Calculated properties

MgPt5Pd2 in I4/mmm
functional: LDA+SOC
volume: 14 Å^3/atom

Kr in Fm3̄m
functional: LDA
volume: 38 Å^3/atom

ordered Mg₀.₅Cd₀.₅Se₀.₂₅Te₀.₇₅ in Amm2
functional: r2SCAN
volume: 33 Å^3/atom

Ba₂CaRuO₆ in I4/m
functional: MACE-MPA-0 (machine-learned potential)
remark: not the ground state
volume: 15 Å^3/atom

GeSbTe₃ in R3̄
functional: MACE-MPA-0+D3(BJ) (machine-learned potential)
volume: 31 Å^3/atom

AgBi₂F₈ in C2/m, under an applied pressure of 10 GPa
functional: r2SCAN
volume: 12 Å^3/atom

Co5NiO8 in F-43m
functional: r2SCAN
volume: 10 Å^3/atom

TiTe₃ in P2₁/m
functional: r²SCAN+D3(BJ)
volume: 27 Å^3/atom

ZnTe in P6₃/mmc, under an applied pressure of 2 GPa
functional: r2SCAN
volume: 28 Å^3/atom
observed: ZnTe (F-43m) at ambient pressure: volume 28.22 Å³/atom (diffraction)

Hf₃Nb₃Pt₂ in Pmm2, under uniaxial strain of -4.5% in the [010] direction
functional: PBEsol
volume: 17 Å^3/atom

TaNi6Cd in P4/mmm, -2% biaxial strain in the (001) plane
functional: PBEsol
volume: 12 Å^3/atom

Ti₃Al in Pm3̄n
functional: r²SCAN+D3(BJ)-ATM
volume: 16 Å^3/atom
observed: Ti3Al (P63/mmc): volume 16.72 Å³/atom (300 K, diffraction)

RaAgSCl in P4/nmm
functional: PET-MAD-S 1.6 (machine-learned potential)
volume: 27 Å^3/atom

NbVAu₈Ag₂ in P4/mmm
functional: PBEsol
volume: 17 Å^3/atom

Ga₂In₄AsSb₅ in Pmm2
functional: MS-B86bl
volume: 32 Å^3/atom

Fe₂NiB in I4̄, under uniaxial strain of +1% in the [001] direction
functional: r2SCAN
volume: 10 Å^3/atom

Sr₂YScPd₄Zn₄ in C2/m
functional: HSE06
volume: 22 Å^3/atom

ZrTiN2 in C2/m
functional: r²SCAN+D3(BJ)-ATM
volume: 11 Å^3/atom

delta-Gd₆UO₁₂
functional: PBEsol
volume: 14 Å^3/atom

C₂H₄N₂Se₂ in P2₁/c
functional: r²SCAN+D3(BJ)
volume: 13 Å^3/atom

Ag₂CuAl₄ in R3m, -3% (0001) biaxial strain
functional: PBEsol
volume: 15 Å^3/atom

SrCu₂O₂ in I4₁/amd, -1.5% (100) biaxial strain
functional: PBEsol
volume: 14 Å^3/atom

Nb₂Mo₃Se₁₀ in Cm, -3.6% (001) biaxial strain
functional: rVV10
volume: 21 Å^3/atom

Cs₃H₂F in I4/mmm
functional: r2SCAN
volume: 30 Å^3/atom